Calculated properties

Within r²SCAN+D3(BJ), C$_5$H$_8$Cl$_8$Nb$_2$O$_5$ [P2$_1$/c, no. 14] is found to have a lattice parameter a of 8.852 Å, a lattice constant b of 15.22 Å, a unit-cell edge length c of 13.59 Å, a ρ$_{calc}$ of 2.311 g/cm³, a mean nearest-neighbour distance of 1.565 Å and a β angle of the conventional unit cell of 104.2 degrees. When C5H8Cl8Nb2O5 (P21/c) is measured, a = 8.894, b = 15.213, c = 13.651 Å (173 K, X-ray diffraction, on the paper's own axes). Hg$_2$Cd$_2$Te$_3$S [P1, no. 1] (uniaxial strain ε = -2% along [001]) was studied in HSE06, where its lattice parameter a equals 6.448 Å, its lattice constant b equals 6.279 Å, its unit-cell edge length c equals 7.851 Å, its ρ$_{calc}$ equals 6.628 g/cm³, its mean nearest-neighbour distance equals 2.674 Å and its shortest center-to-vertex distance in the Te coordination polyhedron equals 2.807 Å. Within HSE06, Pb$_4$SSe$_2$Te [R3m, no. 160] (20% unlike-species pairs, R3m ordering) is found to have a lattice parameter a of 4.387 Å, a unit-cell edge length c of 42.99 Å, a ρ$_{calc}$ of 7.971 g/cm³ and a mean nearest-neighbour distance of 3.073 Å. Within HSE06, FeCaSrN$_2$ [C2/m, no. 12] (uniaxial strain ε = -0.75% along [100]) is found to have a lattice parameter a of 11.78 Å, a lattice constant b of 4.964 Å, a unit-cell edge length c of 7.636 Å, a ρ$_{calc}$ of 3.901 g/cm³, a mean nearest-neighbour distance of 2.127 Å and a shortest center-to-vertex distance in the N coordination polyhedron of 1.890 Å. Within r2SCAN, Cs$_2$Cd$_2$AsBi [P4mm, no. 99] is found to have a lattice parameter a of 4.879 Å, a unit-cell edge length c of 8.941 Å, a ρ$_{calc}$ of 6.044 g/cm³ and a mean nearest-neighbour distance of 3.191 Å. CuAu-ordered GaInSb$_2$ was studied in r2SCAN, where its lattice parameter a equals 4.480 Å, its unit-cell edge length c equals 6.375 Å, its ρ$_{calc}$ equals 5.555 g/cm³ and its mean nearest-neighbour distance equals 2.719 Å. In5GaP3Sb3 [P3m1] (+2.4% uniaxial strain along [0001]) was studied in r2SCAN, where its lattice parameter a equals 4.331 Å, its unit-cell edge length c equals 21.94 Å, its ρ$_{calc}$ equals 5.136 g/cm³, its mean nearest-neighbour distance equals 2.599 Å, its shortest center-to-vertex distance in the Ga coordination polyhedron equals 2.391 Å and its largest Ga–ligand distance in the first coordination shell equals 2.668 Å. Within r2SCAN, SnSi$_8$C [R3m, no. 160] (uniaxial strain ε = -0.8% along [11$\bar{2}$0]) is found to have a lattice parameter a of 3.785 Å, a unit-cell edge length c of 47.05 Å, a ρ$_{calc}$ of 3.050 g/cm³, a mean nearest-neighbour distance of 2.248 Å, a shortest center-to-vertex distance in the Sn coordination polyhedron of 2.480 Å and a largest Sn–ligand distance in the first coordination shell of 2.581 Å.